First-principles data

With PBEsol, we obtain for the (11-20) face of YSeH in P-6m2, #187 (5.7-Å-thick slab) a valence band maximum below the vacuum level of 4.34 eV.
With PBEsol, we obtain for a neutral gallium vacancy in MgScGaO4 in Imma, #74 (28 atoms per supercell, pure elements as reference) an energy of formation of 8.93 eV.
Calculations on the (001) face of chlorargyrite (silver(I) chloride) (8.2-Å-thick slab) with HSE06@PBE yield a calculated VBM–CBM gap of 2.56 eV. In experiments on bulk AgCl (Fm-3m), the band gap is 3.2 eV (298 K).
With PBEsol, we obtain for Zr3Si in P4_2/n, #86 a near-Fermi-level density of states (DOS, window half-width ≈ 0.4 eV) of 0.970 states/eV per atom.
Calculations on a neutral lithium interstitial in cubic dimagnesium germanide (24-atom simulation cell, Mg-rich chemical potentials) with PBEsol yield an energy of formation of 0.02 eV.
With PBEsol, we obtain for the (11-20) surface of Li2AlGa2As in P3m1 (8.5 Å film) a surface formation energy of 0.72 J m-2.
Calculations on the (100) face of ThSbTe in P4/nmm, #129 (4.4-Å-thick slab) with PBEsol (remark: doubtful) yield a near-Fermi-level density of states (DOS, window half-width ≈ 0.2 eV) of 0.745 states/eV per atom.
With r2SCAN+rVV10, we obtain for a neutral Mo-on-W antisite in WMoSSe3 in P3m1 (24-atom cell, from the pure elements) (remark: doubtful: it includes the strain energy of another functional's geometry) an energy of formation of -0.45 eV.
With PBEsol, we obtain for SrCa5Nb2O8 in I4/mmm a mixing energy relative to Ca3NbO4 and Sr3NbO4 in the Pm-3m structure of 11.14 meV atom⁻¹.
With PBE, we obtain for Pb3BaHF7 in Amm2 (remark: doubtful) a hole effective mass (harmonic mean over directions) of 4.484 m_e.
With rVV10, we obtain for a sheet of rucklidgeite (PbBi2Te4) in R-3m (1 layer) a calculated minimum direct band gap of 1.207 eV.
With HSE06@PBE, we obtain for ordered In0.5Al0.5GaS3 in Cm, #8 a calculated VBM–CBM gap of 2.44 eV.
Calculations on ordered Hf0.5Zr0.5N in P4/mmm, #123 with MACE-MPA-0 (machine-learned potential) (remark: without LO-TO splitting) yield a top zone-centre optical mode of 455 cm-1.
With vdW-DF-cx, we obtain for boron on the carbon site in CaCdC2O6 in R-3, #148 (site fraction 1/8) (remark: doubtful: it includes the strain energy of another functional's geometry) a substitution energy of -0.94 eV.
With PBEsol, we obtain for LaRu2Si2 in I4/mmm a cell parameter a of 4.199 Å and a c lattice constant of 9.846 Å. Measurements on it find a = 4.22, c = 9.951 Å (diffraction).
With PBE+D3(BJ), we obtain for a two-dimensional (2D) nanosheet of 2H-tantalum(IV) sulfide (4-layer) a workfunction of 5.93 eV. In the lab, TaS2 (P63/mmc) shows a work function of 5.6 eV.
Calculations on Fe3PtNi2 in C2/m, #12 with PBEsol yield a near-Fermi-level density of states (DOS, window half-width ≈ 0.2 eV) of 0.608 states/eV per atom, a spin polarization near the Fermi level of -39.77 % and a largest local magnetic moment (spin contribution) of 2.652 μB.
With PET-OMat-S (machine-learned potential), we obtain for a neutral silicon vacancy (site 4 of 4) in Ir2PtNiSi4 in Pm, #6 (32 atoms per supercell, pure elements as reference) an energy of formation of 2.79 eV.
Calculations on Ag substituting for Fe in FeI2 in P-3m1 (11.1% Ag) with PBE yield a near-Fermi-level density of states (DOS, window half-width ≈ 0.4 eV) of 0.899 states/eV per atom, a spin polarization near the Fermi level of -79.75 %, a total magnetization of the cell of 32.99 μB and a largest local magnetic moment (spin contribution) of 3.340 μB.
Calculations on the (100) surface of TiGeO4 in Cmmm (9.6 Å film) with MACE-MPA-0 (machine-learned potential) yield a surface formation energy of 0.64 J m-2.
With PET-OMAD-S (machine-learned potential), we obtain for antimony on the germanium site in wurtzite Si0.5Ge0.5 in P6_3mc, #186 (site fraction 1/18) a substitution energy of 0.72 eV.
Calculations on niobium on the hafnium site (next to 2 S, 2 Se and 2 Te) in a sheet of ordered HfS0.5SeTe0.5 (25% Nb doping) with r2SCAN yield a thickness d from the bottommost to the topmost atom of 3.424 Å, an average of the 6 shortest interatomic distances from the doping site of 2.656 Å and a relative variation of the area per atom of -3.650 %.
Calculations on a neutral Pb-on-Nb antisite in Nb6PbSn in Pm-3 (32-atom cell, from the pure elements) with PBE yield an energy of formation of 1.22 eV.
Calculations on the (110) surface of Nb2Cr2CN in P4mm (6.4 Å film) with r2SCAN (remark: doubtful) yield a workfunction of 4.00 eV.